{"formula": "tetragonal Al₂SbAs", "sg": "P-4m2, No. 115", "xc": "SevenNet-l3i5 (machine-learned potential)", "shear modulus (Hill average) [GPa]": 22.74, "Young's modulus (Hill average) [GPa]": 60.38, "elastic constant C11 [GPa]": 88.66, "elastic constant C12 [GPa]": 35.65, "elastic constant C13 [GPa]": 47.68, "elastic constant C33 [GPa]": 87.25}
{"formula": "CuGaSSe", "sg": "P3m1", "case": "-0.75% uniaxial strain along [0001]", "xc": "GGA-PBEsol", "lattice constant a [Å]": 3.861, "lattice constant c [Å]": 6.256, "density [g/cm³]": 5.023, "mean distance to the nearest neighbour [Å]": 2.294, "shortest distance from Se to its first shell of neighbours [Å]": 2.337, "longest distance from Se to its first shell of neighbours [Å]": 2.341}
{"formula": "PbCaSn2O6", "sg": "P4/mmm", "xc": "SevenNet-0 (machine-learned potential)", "bulk modulus [GPa]": 152}
{"formula": "Si2CO6", "sg": "C2", "case": "at 10 GPa", "xc": "GGA-PBE", "calculated band gap [eV]": 6.8}
{"formula": "CsRbClI", "sg": "P4mm", "case": "-1.2% biaxial strain in the (001) plane", "xc": "GGA-PBEsol", "lowest optical phonon at the zone centre (negative if imaginary) [cm⁻¹]": 24.28, "mean electronic relative permittivity": 2.621, "long-wavelength refractive index (mean over directions)": 1.619, "birefringence (extraordinary less ordinary index)": -0.019}
{"formula": "hexagonal HfMnB", "sg": "P-62m, No. 189", "xc": "MACE-MPA-0 (machine-learned potential)", "volume [Å³/atom]": 12}
{"formula": "orthorhombic Na2CrO4", "sg": "Cmcm", "xc": "GGA-PBE", "remark": "doubtful", "volume [Å³/atom]": 14, "lab value": "volume = 13.84 Å³/atom (diffraction)"}
{"formula": "SnZnO2", "sg": "P4mm", "case": "at 6 GPa", "xc": "r2SCAN+rVV10", "lattice constant a [Å]": 3.765, "lattice constant c [Å]": 4.029, "density [g/cm³]": 6.283, "mean distance to the nearest neighbour [Å]": 2.031, "shortest distance from O to its first shell of neighbours [Å]": 1.985, "longest distance from O to its first shell of neighbours [Å]": 2.170}
{"formula": "tetragonal TaVTe₈", "sg": "P422, No. 89", "xc": "LDA", "net magnetic moment [μB/atom]": 0.0}
{"formula": "tetragonal ZrTiC₂", "sg": "P4/mmm, No. 123", "xc": "PET-OMAD-S (machine-learned potential)", "shear modulus (Hill average) [GPa]": 145.0, "Young's modulus (Hill average) [GPa]": 357.6, "elastic constant C11 [GPa]": 415.7, "elastic constant C12 [GPa]": 167.3, "elastic constant C13 [GPa]": 87.57, "elastic constant C33 [GPa]": 493.5}
{"formula": "rhombohedral Zn₂SnSiO₆", "sg": "R3, No. 146", "case": "biaxial ε_∥ = +2.4%, (0001) plane", "xc": "PBE+D3(BJ)", "mean electron effective mass [m_e]": 0.23}
{"formula": "GaB2Al3P6", "sg": "P31m", "xc": "HSE06@PBE", "calculated smallest direct gap [eV]": 2.129}